| Crystal | Space group | System | Functional | Result | lab value |
|---|---|---|---|---|---|
| lutetium aluminum oxide (LuAlO3) | Pnma, #62 | - | HSE06 | lattice thermal conductivity in its best direction at 300 K by the Boltzmann equation in HSE06 11.06 W/(m K) | - |
| GaSbO4 | Cmmm | temperature: 300 | HSE06 | lattice thermal conductivity in its best direction at 300 K by the Boltzmann equation in HSE06 44.88 W/(m K); mean lattice thermal conductivity with one isotope of each element at 300 K by the Boltzmann equation in HSE06 33.23 W/(m K); share of the heat-carrying phonons' scattering that is by four-phonon collisions at 300 K by the Boltzmann equation in HSE06 4.9 %; free path beyond which half of the heat is carried at 300 K by the Boltzmann equation in HSE06 60.9 nm; lattice thermal conductivity along a at 300 K by the Boltzmann equation in HSE06 17.73 W/(m K); lattice thermal conductivity along b at 300 K by the Boltzmann equation in HSE06 35.87 W/(m K) | - |
| Be2GeN2 | Cmc21 | temperature: 300 | HSE06 | lattice thermal conductivity in its best direction at 300 K by the Boltzmann equation in HSE06 84.43 W/(m K); mean lattice thermal conductivity with one isotope of each element at 300 K by the Boltzmann equation in HSE06 63.08 W/(m K); share of the heat-carrying phonons' scattering that is by four-phonon collisions at 300 K by the Boltzmann equation in HSE06 3.0 %; free path beyond which half of the heat is carried at 300 K by the Boltzmann equation in HSE06 106.2 nm; lattice thermal conductivity along a at 300 K by the Boltzmann equation in HSE06 34.49 W/(m K); lattice thermal conductivity along b at 300 K by the Boltzmann equation in HSE06 52.91 W/(m K) | - |
| Be2BO2(BO3) | Ima2 | - | HSE06 | lattice thermal conductivity in its best direction at 300 K by the Boltzmann equation in HSE06 30.48 W/(m K) | - |
| magnesium sulfide (MgS) | F-43m, #216 | temperature: 300 | HSE06 | lattice thermal conductivity in its best direction at 300 K by the Boltzmann equation in HSE06 42.27 W/(m K); mean lattice thermal conductivity with one isotope of each element at 300 K by the Boltzmann equation in HSE06 44.82 W/(m K); share of the heat-carrying phonons' scattering that is by four-phonon collisions at 300 K by the Boltzmann equation in HSE06 11.9 %; free path beyond which half of the heat is carried at 300 K by the Boltzmann equation in HSE06 64.6 nm; lattice thermal conductivity along a at 300 K by the Boltzmann equation in HSE06 42.27 W/(m K); lattice thermal conductivity along b at 300 K by the Boltzmann equation in HSE06 42.27 W/(m K) | - |
| 2H-WS2 | P63/mmc | temperature: 300 | HSE06+D3 | lattice thermal conductivity in its best direction at 300 K by the Boltzmann equation in HSE06 226.52 W/(m K); mean lattice thermal conductivity with one isotope of each element at 300 K by the Boltzmann equation in HSE06 211.58 W/(m K); share of the heat-carrying phonons' scattering that is by four-phonon collisions at 300 K by the Boltzmann equation in HSE06 3.8 %; free path beyond which half of the heat is carried at 300 K by the Boltzmann equation in HSE06 380.6 nm; lattice thermal conductivity along a at 300 K by the Boltzmann equation in HSE06 226.52 W/(m K); lattice thermal conductivity along b at 300 K by the Boltzmann equation in HSE06 226.52 W/(m K) | thermal conductivity 124 W/(m K) (in the basal plane, 295 K) |
| hafnium tin oxide (HfSnO4) | P2/c, #13 | - | HSE06 | lattice thermal conductivity in its best direction at 300 K by the Boltzmann equation in HSE06 19.31 W/(m K) | - |
| RaNiO3 | P63/mmc | temperature: 300 | HSE06 | lattice thermal conductivity in its best direction at 300 K by the Boltzmann equation in HSE06 56.98 W/(m K); mean lattice thermal conductivity with one isotope of each element at 300 K by the Boltzmann equation in HSE06 22.07 W/(m K); share of the heat-carrying phonons' scattering that is by four-phonon collisions at 300 K by the Boltzmann equation in HSE06 14.5 %; free path beyond which half of the heat is carried at 300 K by the Boltzmann equation in HSE06 33.8 nm; lattice thermal conductivity along a at 300 K by the Boltzmann equation in HSE06 1.78 W/(m K); lattice thermal conductivity along b at 300 K by the Boltzmann equation in HSE06 1.78 W/(m K) | - |
| strontium molybdenum oxide (SrMo2O7) | P21/c, #14 | temperature: 300 | HSE06 | lattice thermal conductivity in its best direction at 300 K by the Boltzmann equation in HSE06 0.78 W/(m K); mean lattice thermal conductivity with one isotope of each element at 300 K by the Boltzmann equation in HSE06 0.66 W/(m K); share of the heat-carrying phonons' scattering that is by four-phonon collisions at 300 K by the Boltzmann equation in HSE06 32.1 %; free path beyond which half of the heat is carried at 300 K by the Boltzmann equation in HSE06 3.4 nm; lattice thermal conductivity along a at 300 K by the Boltzmann equation in HSE06 0.75 W/(m K); lattice thermal conductivity along b at 300 K by the Boltzmann equation in HSE06 0.58 W/(m K) | - |
| CuTaO3 | R-3c | temperature: 300 | HSE06 | lattice thermal conductivity in its best direction at 300 K by the Boltzmann equation in HSE06 6.30 W/(m K); mean lattice thermal conductivity with one isotope of each element at 300 K by the Boltzmann equation in HSE06 5.69 W/(m K); share of the heat-carrying phonons' scattering that is by four-phonon collisions at 300 K by the Boltzmann equation in HSE06 17.9 %; free path beyond which half of the heat is carried at 300 K by the Boltzmann equation in HSE06 10.4 nm; lattice thermal conductivity along a at 300 K by the Boltzmann equation in HSE06 5.36 W/(m K); lattice thermal conductivity along b at 300 K by the Boltzmann equation in HSE06 5.36 W/(m K) | - |
| CuGeSiP3 | Cm | - | HSE06 | lattice thermal conductivity in its best direction at 300 K by the Boltzmann equation in HSE06 33.13 W/(m K) | - |
| zinc platinum oxide (Zn2PtO4) | Imma, #74 | temperature: 300 | HSE06 | lattice thermal conductivity in its best direction at 300 K by the Boltzmann equation in HSE06 27.93 W/(m K); mean lattice thermal conductivity with one isotope of each element at 300 K by the Boltzmann equation in HSE06 20.04 W/(m K); share of the heat-carrying phonons' scattering that is by four-phonon collisions at 300 K by the Boltzmann equation in HSE06 6.5 %; free path beyond which half of the heat is carried at 300 K by the Boltzmann equation in HSE06 150.7 nm; lattice thermal conductivity along a at 300 K by the Boltzmann equation in HSE06 14.18 W/(m K); lattice thermal conductivity along b at 300 K by the Boltzmann equation in HSE06 27.93 W/(m K) | - |